DFT results

alpha-germanium telluride (R3m) / r²SCAN + spin-orbit coupling (remark: The undoped crystal's own electrons and holes change the coefficient by 10 μV/K or more up to 10¹⁸ per cm³ at 600 K and up to 10¹⁹ at 900 K, and the second set's often at heavier doping and lower temperature too. Those values hang on the gap, and on giving electrons and holes the same relaxation time. r2SCAN usually makes a gap too narrow. HSE06 gives these bands a gap of 0.61 eV) / intrinsic thermopower at 300 K -68 μV K⁻¹ / intrinsic thermopower at 600 K -2 μV K⁻¹ / intrinsic thermopower at 900 K -12 μV K⁻¹
cubic perovskite CsCaBr3 (Pm-3m), electrons / r²SCAN + spin-orbit coupling / maximum power factor divided by relaxation time at 300 K 18 ×10¹⁰ W/(m K² s) / maximum power factor divided by relaxation time at 600 K 50 ×10¹⁰ W/(m K² s) / maximum power factor divided by relaxation time at 900 K 83 ×10¹⁰ W/(m K² s)
MgSiAsP (I2₁2₁2₁) / DFT (r2SCAN) / maximum longitudinal piezoelectric modulus e 0.19 C m⁻² / max. longitudinal piezo coefficient d 2.1 pC/N / max. shear d coefficient 6.2 pC/N / magnitude of the piezoelectric charge constant under hydrostatic pressure 0.0 pC/N / maximum longitudinal g coefficient 22.3 mV m/N / square of the maximum thickness-mode electromechanical coupling factor 0.3 %
CdGaSbSe (R3m) / r²SCAN+rVV10 and r²SCAN / ⟨ε_∞⟩ 10.15
NaHg₂O₂I (P6₂22), conduction electrons / r²SCAN + spin-orbit coupling / Seebeck coefficient at 600 K and a carrier concentration of 1e+18 cm⁻³ -493 μV K⁻¹ / Seebeck coefficient at 600 K and a carrier concentration of 1e+19 cm⁻³ -298 μV K⁻¹ / Seebeck coefficient at 600 K and a carrier concentration of 1e+20 cm⁻³ -125 μV K⁻¹
LaBiSnO₆ (P3̄1c), at 600 K / DFT (r2SCAN) / median heat-carrier MFP 17 nm / median phonon group velocity (heat-carrying modes) 2.4 km/s / thermal-conductivity-weighted median phonon lifetime 6.4 ps
Sr₂Cu(PO₄)₂ (C2/m), at 300 K / DFT (r2SCAN) / lattice thermal conductivity along the a axis within a single 100 nm grain 2.4 W m⁻¹ K⁻¹ / κ_L along b in a single 100 nm grain 3.0 W m⁻¹ K⁻¹ / lattice thermal conductivity along the c axis within a single 100 nm grain 2.1 W m⁻¹ K⁻¹
YSb₃O₉ (P2₁/m), at 600 K / DFT (r2SCAN) / lattice thermal conductivity 6.1 W m⁻¹ K⁻¹ / lattice thermal conductivity κ_pure of isotopically pure material 6.1 W m⁻¹ K⁻¹ / κ_ph with boundary scattering for 100 nm grains 4.5 W m⁻¹ K⁻¹ / lattice thermal diffusivity 2.0 mm²/s / volumetric heat capacity at constant volume 3.10 MJ/(m³ K) / C_v-weighted anharmonic phonon linewidth as % of frequency 2.6
Pd2SnO6 (C2/m), at 600 K / r²SCAN+rVV10 / lattice thermal conductivity along the a axis within a single 100 nm grain 9.0 W m⁻¹ K⁻¹ / κ_L along b in a single 100 nm grain 27 W m⁻¹ K⁻¹ / lattice thermal conductivity along the c axis within a single 100 nm grain 7.7 W m⁻¹ K⁻¹
Ba3SrSi2 (Pmc21), holes / r²SCAN + spin-orbit coupling (remark: The undoped crystal's own electrons and holes change the coefficient by 10 μV/K or more up to 10¹⁹ per cm³ at 600 K and up to 10²⁰ at 900 K, and the second set's often at heavier doping and lower temperature too. Those values, of which some even have their sign reversed, hang on the gap, and on giving electrons and holes the same relaxation time. r2SCAN usually makes a gap too narrow. HSE06 gives these bands a gap of 0.60 eV) / Seebeck coefficient at 600 K and a carrier concentration of 1e+18 cm⁻³ 107 μV K⁻¹ / Seebeck coefficient at 600 K and a carrier concentration of 1e+19 cm⁻³ 405 μV K⁻¹ / Seebeck coefficient at 600 K and a carrier concentration of 1e+20 cm⁻³ 244 μV K⁻¹ / Seebeck coefficient at 600 K and a carrier concentration of 1e+21 cm⁻³ 112 μV K⁻¹
Ga₃AlSb₄ (P4̄3m), Sb 3d5/2 XPS peak / hybrid DFT (HSE06) / binding energy relative to the valence band maximum 524.88 eV
Y3Cu3Sb4 (I-43d) / DFT (r2SCAN) / average second-order on-site IFC of Y atoms 90 N/m / average second-order on-site IFC of Cu atoms 96 N/m / average second-order on-site IFC of Sb atoms 121 N/m
germanium selenide (R3̄m) / r²SCAN + spin-orbit coupling (remark: The undoped crystal's own electrons and holes change the coefficient by 10 μV/K or more up to 10¹⁹ per cm³ at 300 K, up to 10²⁰ at 600 K and up to 10²⁰ at 900 K, and the second set's often at heavier doping and lower temperature too. Those values, of which some even have their sign reversed, hang on the gap, and on giving electrons and holes the same relaxation time. r2SCAN usually makes a gap too narrow. HSE06 gives these bands a gap of 0.19 eV) / intrinsic Seebeck coefficient along the a axis at 300 K -149 μV K⁻¹ / intrinsic Seebeck coefficient along the a axis at 600 K -115 μV K⁻¹ / intrinsic Seebeck coefficient along the a axis at 900 K -100 μV K⁻¹ / S_c (undoped, 300 K) -3 μV K⁻¹ / S_c (undoped, 600 K) -17 μV K⁻¹ / S_c (undoped, 900 K) -20 μV K⁻¹
Sr₃ScRhO₆ (R3̄c), at 300 K / DFT (r2SCAN) / upper cut-off frequency enclosing 50% of the integrated spectral thermal conductivity κ(ω) for 100 nm grains 99 1/cm / upper cut-off frequency enclosing 90% of the integrated spectral thermal conductivity κ(ω) for 100 nm grains 287 1/cm
alpha-TiAu / DFT (r2SCAN) / mean vibrational wavenumber of the Ti sublattice 229 1/cm / mean vibrational wavenumber of the Au sublattice 95 1/cm
zirconium disulfide (P6₃mc) / r²SCAN+rVV10 / minimum zirconium–sulfur bond distance d_min 2.57 Å
Ba4In6O13 (Iba2) / DFT (r2SCAN) / root mean square displacement (RMSD) of O along the crystallographic a axis at 298 K 0.104 Å / root-mean-square displacement of oxygen atoms along b at 298 K 0.098 Å / rms thermal displacement of O atoms parallel to c at 298 K 0.100 Å
Nb₂O₂(Se₂O₅)(SeO₃)₂ (Pc) / DFT (r2SCAN) (remark: without LO-TO splitting) / highest-frequency Γ mode without LO–TO splitting 974 1/cm
Hf₂Ni (I4/mcm) / PBEsol + spin-orbit coupling / ρ_a(300 K) 200 μΩ·cm / electrical resistivity along the c axis at 300 K 120 μΩ·cm
orpiment (arsenic trisulfide) (P2₁/c), at 300 K / r²SCAN+rVV10 / upper cut-off frequency enclosing 50% of the integrated spectral thermal conductivity κ(ω) for 100 nm grains 55 1/cm / upper cut-off frequency enclosing 90% of the integrated spectral thermal conductivity κ(ω) for 100 nm grains 118 1/cm
SrB₂C₂ (I4/mcm) / DFT (r2SCAN) / 1D u_rms(Sr) at 0 K 0.038 Å / 1D u_rms(B) at 0 K 0.052 Å / 1D u_rms(C) at 0 K 0.054 Å
ThSiO4 (I41/amd) / DFT (r2SCAN) / cell volume per atom 13.5 Å³ per atom; vs experiment: volume = 13.43 Å³/atom (diffraction)
AlTa3(PO4)6 (R3) / DFT (r2SCAN) (remark: signs depend on the cell's orientation) / piezoelectric stress constant (e11) 0.01 C m⁻² / piezoelectric stress constant (e14) -0.05 C m⁻² / piezoelectric stress constant (e15) 0.06 C m⁻² / piezoelectric stress constant (e22) 0.05 C m⁻² / piezoelectric stress constant (e31) -0.05 C m⁻² / piezoelectric stress constant (e33) -0.10 C m⁻²
In₂Ti₂O₇ (C2/m), conduction electrons / HSE06 + spin-orbit coupling / (PF/τ)_max (300 K, abs(S) ≥ 100 μV/K) 15 ×10¹⁰ W/(m K² s)